Calculated properties

According to r²SCAN, NaLiGa2Te4 [I-4] has a volume of 32 Å³/atom.
At the r²SCAN level, Sr2PdPt3 [R-3m] shows a volume of 20 Å³/atom.
In experiments on NbIrSi (Pnma), the volume is 14.76 Å³/atom (diffraction). According to MACE-MPA-0 (machine-learned potential), NbIrSi [Pnma] has a volume of 15 Å³/atom.
According to PBE+D3(BJ), WPI [P6_3mc] has a volume of 20 Å³/atom.
As measured, LaC2 (I4/mmm) has a volume of 16.95 Å³/atom (diffraction). At the GGA-PBEsol level, CaC2-type LaC2 shows a volume of 16 Å³/atom.
Measurements on AuSn4 (Aea2) find a volume of 24.84 Å³/atom (diffraction). According to revPBE, η-AuSn4 [Ccce] has a volume of 27 Å³/atom.
In the lab, Se (P21/c) shows a volume of 28.47 Å³/atom (173 K, diffraction). At the DFT-LDA level, Se [C2] shows a volume of 23 Å³/atom.
According to PET-MAD-S 1.6 (machine-learned potential), HfZr3C3N [Amm2] has a volume of 13 Å³/atom.
Measurements on GeS (Pnma) find a volume of 20.48 Å³/atom (diffraction). According to TPSS, rock salt GeS [Fm-3m] has a volume of 20 Å³/atom.
When GaAs (F-43m) is measured, the volume is 22.59 Å³/atom (diffraction). At the r²SCAN level, wurtzite GaAs [P63mc] shows a volume of 23 Å³/atom.
At the PET-OMat-S (machine-learned potential) level, ScInN2 [P4/mmm] shows a volume of 12 Å³/atom.
According to DFT-LDA, Zr2Br5Cl3 [P1] has a volume of 28 Å³/atom.